Calculated properties

crystal; space group; system; theory; remark; result; expt.
MgSn2Cd2S5; Imm2; +0.8% biaxial strain in the (010) plane; PET-OMat-S (machine-learned potential); -; average volume per atom 22.2 Å3/atom; -
HfPtSe4; P2/m; -; PBE+D3(BJ); -; average volume per atom 22.4 Å3/atom; -
ordered Sn0.5Ge0.25Si0.25; Pmm2; +2% biaxial strain in the (001) plane, other dimensions held; GFN1-xTB (tight binding); without LO-TO splitting; highest Γ-point phonon frequency 325 cm⁻¹; -
AsSb3Se3Te3; Cm; -; optB88-vdW; -; heat of formation -0.12 eV atom⁻¹; -
HfIn3N4; Pm-3m; -; GGA-PBEsol; -; heat of formation -0.20 eV atom⁻¹; -
CdSnAs2; I-42d; on the lattice of CdGeAs2; PET-OMat-S (machine-learned potential); without LO-TO splitting; highest Γ-point phonon frequency 248 cm⁻¹; -
NaAg2PS4; I-42m; -1.2% uniaxial strain along [001]; MACE-MPA-0 (machine-learned potential); -; "energy difference ΔE with respect to the unstrained lattice 0.143 meV atom⁻¹; uniaxial stress (+ tensile, − compressive) -0.172 GPa"; -
In2GaP3; P3m1; +1.5% biaxial strain in the (0001) plane; GLLB-SC; -; CBM effective mass 0.11 m₀; -
cristobalite-type AlPO4; I-4; -; GGA-PBE; without LO-TO splitting; highest Γ-point phonon frequency 1083 cm⁻¹; -
Ti2NbVSi4; Pmmm; -3% biaxial strain in the (001) plane; PBE+SOC; -; DOS within ~0.2 eV of E_F 0.606 states/eV per atom; -
MnSiN2; Pna21; +0.5% biaxial strain in the (010) plane; PET-OMat-S (machine-learned potential); -; average volume per atom 11.2 Å3/atom; unstrained MnSiN2 (Pna21): volume = 10.83 Å³/atom (diffraction)
Si4Ge3C; P-43m; -; GGA-PBE; -; heat of formation 0.23 eV atom⁻¹; -
ScB7N8; Cm; -; PET-MAD-S 1.6+D3(BJ) (machine-learned potential); -; heat of formation -1.25 eV atom⁻¹; -
GaTe; R3m; -; GGA-PBE; doubtful: it includes the strain energy of another functional's geometry; total-energy difference E − E_P63/mmc -0.63 meV atom⁻¹; -
NiMg; Pm-3m; -; GGA-PBE; without LO-TO splitting; highest Γ-point phonon frequency 272 cm⁻¹; -
HgSnSeTe; P-6m2; -; SCAN; -; DOS within ~0.2 eV of E_F 0.299 states/eV per atom; -
cotunnite (PbCl2); -; +0.8% uniaxial strain along [100]; HSE06@PBE; -; computed E_gap 4.78 eV; PbCl2 (Pnma): band gap = 4.86 eV (probably a direct gap, at an unstated temperature, from optical spectra, on microcrystals embedded in NaCl)
LaScAl2O6; Imm2; -; WC; -; CBM effective mass 1.58 m₀; -
Ni3Ag3Al2; Pmm2; -; LDA; -; DOS within ~0.2 eV of E_F 0.550 states/eV per atom; -
Ga2AlAs3; Imm2; -1% biaxial strain in the (001) plane; SevenNet-l3i5 (machine-learned potential); -; average volume per atom 23.6 Å3/atom; -
TlGaBi2; P4/mmm; -; GGA-PBEsol; -; average volume per atom 27.4 Å3/atom; -
ordered Mg0.5Zn0.5Sn2O5; Amm2; -; GGA-PBE; -; CBM effective mass 0.24 m₀; -
SnReS4; P2/m; on the lattice of SnReSe4; rev-vdW-DF2; -; total magnetic moment per atom 0.15 μB/atom; -
ordered MoSe0.5Te1.5; P3m1; +1.5% uniaxial strain along [11-20]; rev-vdW-DF2; -; average transverse strain -0.321 %; -
VFeP2O8; P21/m; -; PBE+U; -; heat of formation -2.50 eV atom⁻¹; -
TiS2; -; two-dimensional structure, on the lattice of TiSe2; GGA-PBE; without LO-TO splitting; highest Γ-point phonon frequency 340 cm⁻¹; -
PbMgSSe; R3m; -; GGA-PBE; -; "lattice parameter along the a axis 4.171 Å; c lattice constant 22.47 Å; theoretical density 5.040 g/cm3; average nearest-neighbor distance 2.587 Å; distance from selenium to the closest atom in its first coordination shell 2.607 Å; maximum distance from Se to its first-shell neighbors 2.607 Å"; -
Sr2CdFeO4; I4/mmm; -; GGA-PBEsol; -; average volume per atom 14.1 Å3/atom; -
PbOsPAs; P3m1; -; GGA-PBE; -; average volume per atom 25.2 Å3/atom; -
tetragonal perovskite SrRuO3; I4/mcm; -0.8% biaxial strain in the (001) plane; GGA-PBEsol; -; "DOS within ~0.2 eV of E_F 0.527 states/eV per atom; spin polarization P close to the Fermi level -18.60 %; largest atomic spin magnetic moment 0.859 μB; energy difference ΔE with respect to the unstrained lattice 1.641 meV atom⁻¹; mean in-plane stress (negative in compression) -2.523 GPa"; unstrained SrRuO3 (Pnma): ordered moment = 1.4 μB (for Ru, neutron powder diffraction)
IrCo3Si4; R3; -1% uniaxial strain along [0001]; GFN1-xTB (tight binding); -; "energy difference ΔE with respect to the unstrained lattice 0.593 meV atom⁻¹; uniaxial stress (+ tensile, − compressive) -1.553 GPa"; -
Cd2HgBr3I3; I-4m2; at 0.5 GPa; PW91; doubtful; DOS within ~0.2 eV of E_F 0.038 states/eV per atom; -